PBE+U run on CaTiO3 (P4mm, no. 99) finished: volume per atom = 12.2 Å^3/atom; vs lab value: CaTiO3 (Pnma): volume 11.17 Å³/atom (298 K, diffraction)
MACE-MPA-0 (machine-learned potential) run on Ni3Fe (R-3m, no. 166), -1% uniaxial strain parallel to [11-20] finished: volume per atom = 11.1 Å^3/atom; vs lab value: unstrained Ni3Fe (Pm-3m): volume 11.14 Å³/atom (diffraction)
revPBE run on Hg6S5Te (P3m1, no. 156) finished: volume per atom = 29.3 Å^3/atom
DFT-PBE run on NaLiTa2S6 (R3, no. 146) finished: volume per atom = 20.6 Å^3/atom
rVV10 run on CuAl (P-6m2) finished: volume per atom = 13.8 Å^3/atom; vs lab value: CuAl (C2/m): volume 14.03 Å³/atom (diffraction)
DFT-PBE run on ZrSi2O6 (C222, no. 21) finished: volume per atom = 17.4 Å^3/atom
rigid-ion Morse (force field) run on alpha-quartz GeO2 (P3121) finished: volume per atom = 16.6 Å^3/atom; vs lab value: volume 13.53 Å³/atom (diffraction)
PET-OMAD-S (machine-learned potential) run on TaNb4CN4 (Amm2) finished: volume per atom = 10.8 Å^3/atom